DFT results

hexagonal In [P6/mmm] by PBE+D3 -> volume 26.7 Å³ per atom [measured: In (I4/mmm): volume 26.02 Å³/atom (diffraction)]
tetragonal B4Cr4FeMn [P4/m] by PBE -> energy of formation -0.42 eV per atom
monoclinic ordered Mg2AsBr0.5Cl0.5 [P2/m] by PBE -> lowest optical phonon at the zone centre (negative if imaginary) -62.66 cm⁻¹
monoclinic HfPt3Si4 [Pm], +1.6% [100] uniaxial strain by PET-MAD-S 1.6 (machine-learned potential) -> volume 16.1 Å³ per atom
SnGeS2Se2, sheet, -1% uniaxial strain along a shortest lattice vector by HSE06@PBE -> calculated band gap 0.89 eV
orthorhombic O4TaV [Cmc2_1] by PBE -> volume 12.2 Å³ per atom
CrTaSe4, sheet by HSEsol (remark: doubtful: this k-mesh is coarse for a metal) -> work function 5.52 eV
LiLa2TaO6 [P21/c], +1% biaxial strain in the (001) plane by PBEsol -> energy relative to the unstrained cell 1.079 meV/atom, mean in-plane stress, positive in tension 1.567 GPa
monoclinic Ge3Pt7Si5Ti [Pm], [100] axis strained by +2.25%, remaining dimensions unchanged by LDA -> density of states within about 0.4 eV of the Fermi level 0.417 states/eV per atom, energy relative to the unstrained cell 5.673 meV/atom, uniaxial stress, positive in tension 4.964 GPa
3C-GaP, +2% [110] uniaxial strain by LDA (remark: without LO-TO splitting) -> top optical phonon 368 cm⁻¹ [measured: unstrained GaP (zincblende, F-43m): highest zone-centre phonon 365 cm⁻¹ (quoted experimental phonon frequency)]
Zr3Si3N8 [R3], -2.4% biaxial strain in the (0001) plane by PBEsol -> lattice constant a 8.961 Å, lattice constant c 6.790 Å, density 4.958 g/cm³, mean distance to the nearest neighbour 1.805 Å, shortest distance from Si to its first shell of neighbours 1.709 Å, longest distance from Si to its first shell of neighbours 1.798 Å
orthorhombic ordered Ta0.5Nb0.5N [Pmm2] by PET-OMAD-S (machine-learned potential) -> bulk modulus 306 GPa
tetragonal Br5CdCs3 [I4/mcm] by r2SCAN (remark: doubtful) -> hole mass (harmonic mean over directions) 4.044 m_e
TiZn2 [Fd-3m] by LDA -> bulk modulus 150 GPa
tetragonal GeSiTa [P4mm] by r2SCAN (remark: doubtful: it includes the strain energy of another functional's geometry) -> energy of formation -0.25 eV per atom
orthorhombic BaGe2Mn2O7 [Cmcm] by PBE+U -> net moment 0.00 μB per atom